First-principles data

cuprite (Cu$_2$O) / MACE-MPA-0+D3(BJ) (machine-learned potential) (remark: without LO-TO splitting) / highest zone-center phonon 632 cm⁻¹; vs lab value: highest zone-centre phonon = 605 cm⁻¹ (cuprite, single crystal, infrared reflectance with Kramers-Kronig transformation)
L12 TaCo3 in Pm-3m / DFT (PBE) / density 12.38 g/cm³ / mean distance to the nearest neighbour 2.570 Å / lattice constant a 3.634 Å / mean distance from the Ta site to its 12 nearest neighbours 2.570 Å; vs lab value: density = 12.25 g/cm³ (α, Cu3Au type, X-ray density, metastable phase, X-ray diffraction), a = 3.647 Å (295 K)
InAlAsSb in R3m / SCAN / formation energy -0.30 eV per atom
SnSSe in P2/m / PBE+D3(BJ) / formation energy -0.45 eV per atom
4H-SiC / LDA (VWN) / calculated band gap 2.18 eV; vs lab value: band gap = 3.3 eV (4H)
Mn$_{11}$In$_4$Sn in P2/m / DFT (PBE) / volume 15.8 Å³ per atom
Zr$_6$GaSn in P$\bar{6}$m2 / PET-OMat-S (machine-learned potential) / elastic constant C44 48.68 GPa
CdZn3SSe3 in R3m, -1% uniaxial strain along [1-100] / DFT (r2SCAN) / volume 23.2 Å³ per atom
epsilon-FeSi-type NiSi / PET-MAD-S 1.6 (machine-learned potential) / volume 11.2 Å³ per atom; vs lab value: NiSi (Pnma): volume = 12.15 Å³/atom (diffraction)
Mg2Nd5Ni2In2 in Pbam / DFT (PBE) / lattice constant a 8.208 Å / lattice constant b 18.64 Å / lattice constant c 3.713 Å
Li$_2$SbTaO$_6$ in R3 / DFT (PBE) (remark: doubtful) / hole mass (harmonic mean over directions) 3.930 m_e
SrSc$_2$SnO$_6$ in R32, at 8 GPa / DFT (PBE) / volume 12.5 Å³ per atom